compound, space group, system, functional, remark, result, measured
IrNi7Ge2Si6, "Pm, No. 6", -, DFT-PBEsol, doubtful: it includes the strain energy of another functional's geometry, energy of formation -0.54 eV/atom, -
HfZr3O8, "P-4m2, No. 115", -, DFT-PBE, -, mean electron mass 0.88 m_e, -
germanium, "Ia-3, No. 206", -, PET-OMAD-S (machine-learned potential), -, lowest optical phonon at the zone centre (negative if imaginary) 61.99 cm⁻¹, -
Al8P7Sb, "Cm, No. 8", -, PBE+D3(BJ), doubtful: it includes the strain energy of another functional's geometry, energy of formation -0.49 eV/atom, -
indium gallium zinc oxide, "R3m, No. 160", +2% (0001) biaxial strain, MS2, -, calculated band gap 1.26 eV, unstrained InGaZnO4 (phase not stated): band gap = 3.4 eV
SbGaSe2Te, Cm, +2.4% uniaxial strain along [001], PBE+D3(BJ), -, "density of states within about 0.2 eV of the Fermi level 0.180 states/eV per atom; energy relative to the unstrained cell 2.424 meV/atom; uniaxial stress, positive in tension 1.267 GPa", -
NiFe, "P4mm, No. 99", -0.5% (001) biaxial strain, PET-OMat-S (machine-learned potential), -, volume 11.1 Å³/atom, unstrained NiFe (P4/mmm): volume = 11.49 Å³/atom (diffraction)
Cd2PbSnS4, "Cmmm, No. 65", using the Hg2PbSnS4 cell parameters, DFT-PBE, -, density of states within about 0.2 eV of the Fermi level 0.168 states/eV per atom, -
Nb2CN, "R-3m, No. 166", +1% (10-10) biaxial strain, WC, -, density of states within about 0.2 eV of the Fermi level 0.318 states/eV per atom; mean Fermi velocity 7.276 10⁵ m/s, -
cadmium monosulfide, "P63mc, No. 186", pressure: 1 GPa, DFT (LDA), -, calculated band gap 1.22 eV, "CdS (zincblende, F-43m) at ambient pressure: band gap = 2.4 eV (300 K, direct)"
PtTl4, "Im-3m, No. 229", pressure: 1 GPa, LAK, -, volume 33.5 Å³/atom, -
platinum monosilicide, "F-43m, No. 216", pressure: 12 GPa, DFT-r2SCAN, -, volume 18.1 Å³/atom, PtSi (Pnma) at ambient pressure: volume = 14.79 Å³/atom (diffraction)
NiIn2, "Fm-3m, No. 225", -, PET-OMat-S (machine-learned potential), -, volume 20.2 Å³/atom, -
SnGeSi, "Cm, No. 8", -, B3LYP, -, calculated smallest direct gap 0.895 eV, -
AlNbC2, "P63mc, No. 186", -, PBEsol+SOC, -, calculated smallest direct gap 0.314 eV, -
antiferrodistortive strontium titanium trioxide, -, "ε_biax = -3% in the (001) plane, all other strains zero", GLLB-SC, -, calculated band gap 4.22 eV, "unstrained SrTiO3 (perovskite, I4/mcm): band gap = 3.26 eV (single crystal, 3 K, optical absorption)"